DFT results

rVV10 gives ordered Si0.75Ge0.25S2 (P1, #1) an electron band mass of 0.91 m0. In the lab, unstrained Ba2HfS4 (I4/mmm) shows a = 4.834, c = 15.842 Å (powder X-ray diffraction). r²SCAN predicts that Ba2HfS4 (I4/mmm, #139) (-0.75% biaxial strain in the (001) plane) has a lattice parameter a of 4.910 Å, a c-axis lattice parameter of 15.87 Å, a ρ of 5.049 g/cm³, a mean NN distance of 2.672 Å, a minimum first-shell coordination distance d_min of Ba of 3.098 Å and a longest Ba bond length in the first coordination shell of 3.485 Å. GGA-PBEsol gives ordered Sn0.125Si0.875C (P-4m2, #115) (remark: without LO-TO splitting) a highest phonon wavenumber at q = 0 (without LO–TO splitting) of 914 cm^-1. HSE06 gives Nb3Se2 (R-3m, #166) a calculated E_gap of 0.00 eV. r2SCAN+D3(BJ) gives PtSSe7Zr3 (P3m1, #156) a formation energy of -1.33 eV per atom. LDA predicts that Cr4GaNiS8 (F-43m, #216) has a net magnetization of 0.77 μB/atom. GGA-PBEsol gives BaPd2Sb (R-3m, #166) a bulk modulus K of 62 GPa. GGA-PBEsol gives AgAuC2Ir2Lu4 (I4/mmm, #139) an atomic volume of 17.7 Å³ per atom. PET-OMat-S (machine-learned potential) gives MgPd2Cu (Fm-3m) a polycrystalline P-wave velocity of 4.534 km s⁻¹, a polycrystalline shear wave velocity of 2.218 km s⁻¹ and a θD from elastic constants of 303.2 K. r2SCAN+D3(BJ)-ATM predicts that H5KNa2Zn (Immm, #71) (-0.5% biaxial strain in the (001) plane) has a ΔE vs. the undeformed cell of 0.150 meV per atom and an average in-plane stress (tensile positive) of -0.388 GPa. rVV10 gives Br3INb2O2 (P1, #1) (+1% uniaxial strain along [010]) a ΔE vs. the undeformed cell of 0.645 meV per atom and a uniaxial tensile stress (negative in compression) of 0.849 GPa. PET-OMat-S (machine-learned potential) predicts that CsTlIn2Cl4 (P2/m) (remark: without LO-TO splitting) has a highest phonon wavenumber at q = 0 (without LO–TO splitting) of 146 cm^-1. PET-MAD-S 1.6 (machine-learned potential) gives AuSn2Zr (P4/mmm, #123) an atomic volume of 21.1 Å³ per atom. GGA-PBEsol gives CaMgS2 (Cmcm, #63) an atomic volume of 21.8 Å³ per atom. r²SCAN predicts that AuLaOS (P4/nmm, #129) has an atomic volume of 18.6 Å³ per atom. Experiment gives unstrained GaSe (R3m) a band gap of 2.0 eV. LDA predicts that γ-GaSe (R3m, #160) (+4.5% shear strain between [11-20] and [1-100]) has a calculated E_gap of 0.67 eV.